## SiGe (Pmma)
DFT-PBEsol results
lattice constant a: 3.926 Å
lattice constant b: 3.935 Å
lattice constant c: 5.551 Å

## SnSi₃Ge₄ (Pmm2)
DFT-PBEsol results
lattice constant a: 4.019 Å
lattice constant b: 8.045 Å
lattice constant c: 5.687 Å

## TlAlPAs (Pmm2), S substituting for P, 1 in 8
DFT-PBE results
lattice constant a: 4.124 Å
lattice constant b: 4.204 Å
lattice constant c: 6.006 Å
mean distance from the doped site to its 4 nearest neighbours: 2.636 Å
change in volume per atom: 1.023 %

## TaNO (C2/m)
DFT-PBEsol results
lattice constant a: 13.06 Å
lattice constant b: 3.866 Å
lattice constant c: 6.699 Å
density: 8.697 g/cm³
mean distance to the nearest neighbour: 1.947 Å
β of the conventional cell: 107.6 °
observed: a = 12.931, b = 3.874, c = 6.698 Å (powder X-ray diffraction, on the paper's own axes)

## Zr₂HfN₃ (P-3m1)
DFT-PBEsol results
lattice constant a: 3.202 Å
lattice constant c: 7.872 Å

## TiHfSi₂ (P2₁/m)
DFT-r2SCAN results
lattice constant a: 5.119 Å
lattice constant b: 3.698 Å
lattice constant c: 6.719 Å
density: 7.378 g/cm³
mean distance to the nearest neighbour: 2.524 Å
β of the conventional cell: 90.93 °

## TiMgN₂ (Pnma), S_N defect (next to 2 Mg and 3 Ti), substituted fraction x = 1/16
DFT-r2SCAN results
lattice constant a: 6.107 Å
lattice constant b: 4.339 Å
lattice constant c: 7.168 Å
mean distance from the doped site to its 5 nearest neighbours: 2.326 Å
change in volume per atom: 3.754 %

## TiZrCSe (R3m)
DFT-PBEsol results
lattice constant a: 3.355 Å
lattice constant c: 18.15 Å

## VTl₃S₄ (I-43m), I_S defect, substituted fraction x = 1/16
DFT-PBEsol results
lattice constant a: 7.495 Å
mean distance from the doped site to its nearest neighbour: 2.578 Å
change in volume per atom: 2.598 %

## Ba3In2O5F2 (I4/mmm), Cd substituting for In, 1 in 4
DFT-PBEsol results
lattice constant a: 4.169 Å
lattice constant c: 22.83 Å
mean distance from the doped site to its 5 nearest neighbours: 2.140 Å
change in volume per atom: 0.443 %

## beta-V₂O₅
PBE+D3(BJ) results
lattice constant a: 6.316 Å
lattice constant b: 3.547 Å
lattice constant c: 7.270 Å
density: 3.708 g/cm³
mean distance to the nearest neighbour: 1.699 Å
β of the conventional cell: 90.03 °
observed: a = 7.114 Å (beta, monoclinic high-pressure polymorph, powder, crystal structure data from earlier work, on the paper's own axes); V2O5 (rhombic, Pmmn): density = 3.357 g/cm³ (291 K)

## hexagonal close-packed Pt
DFT-PBE results
lattice constant a: 2.760 Å
lattice constant c: 4.769 Å
density: 20.60 g/cm³
mean distance to the nearest neighbour: 2.760 Å
shortest distance between two atoms: 2.760 Å
observed: Pt (cubic, Fm-3m): density = 21450 kg/m³ (293 K)

## NbP2 (C2/m)
DFT-r2SCAN results
lattice constant a: 8.863 Å
lattice constant b: 3.292 Å
lattice constant c: 7.554 Å

## Al₂GaAs₃ (Imm2)
DFT-PBEsol results
lattice constant a: 4.024 Å
lattice constant b: 12.06 Å
lattice constant c: 5.683 Å

## MoWNbSi₆ (Imm2)
DFT-PBE results
lattice constant a: 3.237 Å
lattice constant b: 7.990 Å
lattice constant c: 9.748 Å

## Ti₃C₂Ge (P6₃/mmc), Zr_Ti defect (3-fold site), with 16.7% zirconium
DFT-r2SCAN results
lattice constant a: 3.137 Å
lattice constant c: 18.05 Å
mean distance from the doped site to its 3 nearest neighbours: 2.223 Å
change in volume per atom: 4.218 %

## NbHfS₄ (P2/m), vanadium at the niobium position, substituted fraction x = 1/4
PBE+D3(BJ) results
lattice constant a: 5.707 Å
lattice constant b: 3.450 Å
lattice constant c: 6.006 Å
mean distance from the doped site to its 6 nearest neighbours: 2.439 Å
change in volume per atom: -0.240 %

## RuSe₂ (Pnnm), I_Se defect, with 12.5% iodine
DFT-PBE results
lattice constant a: 5.055 Å
lattice constant b: 6.092 Å
lattice constant c: 3.834 Å
mean distance from the doped site to its 4 nearest neighbours: 2.671 Å
change in volume per atom: 5.460 %

## MoNbS₃Se (P3m1)
PBE+D3(BJ) results
lattice constant a: 3.250 Å
lattice constant c: 12.15 Å

## 4H-GaSe
PBE+D3(BJ) results
lattice constant a: 3.778 Å
lattice constant c: 31.83 Å
density: 5.019 g/cm³
mean distance to the nearest neighbour: 2.467 Å
mean spacing of the layers: 7.958 Å
observed: a = 3.755, c = 31.99 Å (hexagonal, c = 32.0 A polytype); GaSe (phase not stated): density = 5.03 g/cm³ (298 K)

## HfTiGe2Si2 (F222)
DFT-PBEsol results
lattice constant a: 5.000 Å
lattice constant b: 8.551 Å
lattice constant c: 8.806 Å
density: 7.547 g/cm³
mean distance to the nearest neighbour: 2.620 Å
shortest distance between two atoms: 2.609 Å

## In₂MgS₄ (I4₁/amd), Na_Mg defect, substituted fraction x = 1/4
DFT-PBEsol results
lattice constant a: 7.589 Å
lattice constant c: 10.99 Å
mean distance from the doped site to its 4 nearest neighbours: 2.600 Å
change in volume per atom: 1.647 %

## AgScGe (P-62m)
DFT-PBEsol results
lattice constant a: 6.813 Å
lattice constant c: 3.997 Å
density: 6.990 g/cm³
mean distance to the nearest neighbour: 2.682 Å
shortest distance between two atoms: 2.589 Å
observed: a = 6.865 Å (Guinier powder X-ray diffraction)

## cubic perovskite CaSnO3 (Pm-3m)
DFT-PBEsol results
lattice constant a: 4.023 Å
density: 5.272 g/cm³
mean distance to the nearest neighbour: 2.178 Å
mean distance from Ca to its 12 nearest neighbours: 2.845 Å
observed: a = 3.8 Å (diffraction); CaSnO3 (perovskite type, Pnma): density = 5.572 g/cm³ (X-ray cell volume)

## Mn₂CoFe₂ (I4mm)
DFT-PBEsol results
lattice constant a: 2.773 Å
lattice constant c: 14.18 Å

## GeSi₃ (Fmm2), P_Ge defect, substituted fraction x = 1/8
DFT-PBEsol results
lattice constant a: 3.861 Å
lattice constant b: 9.475 Å
lattice constant c: 9.519 Å
mean distance from the doped site to its 4 nearest neighbours: 2.346 Å
change in volume per atom: -0.850 %

## Al₂CuRu (P4/mmm), Sn_Al defect, substituted fraction x = 1/16
DFT-PBEsol results
lattice constant a: 3.052 Å
lattice constant c: 5.699 Å
mean distance from the doped site to its 14 nearest neighbours: 2.818 Å
change in volume per atom: 1.699 %

## Ga₃InSb₄ (P-43m)
DFT-r2SCAN results
lattice constant a: 6.242 Å
density: 5.538 g/cm³
mean distance to the nearest neighbour: 2.689 Å
mean distance from In to its 4 nearest neighbours: 2.791 Å

## VHf₃N₄ (Cmmm), B_N defect (next to 5 Hf and 1 V), substituted fraction x = 1/16
DFT-PBEsol results
lattice constant a: 6.246 Å
lattice constant b: 8.861 Å
lattice constant c: 3.157 Å
mean distance from the doped site to its 6 nearest neighbours: 2.219 Å
change in volume per atom: 1.081 %

## Al4P3As (Pm), S substituting for P (site 1 of 3), 1 in 12
DFT-r2SCAN results
lattice constant a: 6.390 Å
lattice constant b: 3.896 Å
lattice constant c: 6.759 Å
mean distance from the doped site to its 4 nearest neighbours: 2.450 Å
change in volume per atom: -0.087 %

## Sn₄CuAu₃ (P2/m), Ga_Au defect (site 1 of 3), with 16.7% gallium
DFT-PBEsol results
lattice constant a: 5.365 Å
lattice constant b: 4.307 Å
lattice constant c: 7.472 Å
mean distance from the doped site to its 8 nearest neighbours: 2.790 Å
change in volume per atom: 0.362 %

## NiCo₃Si₄ (R3)
DFT-r2SCAN results
lattice constant a: 6.211 Å
lattice constant c: 7.642 Å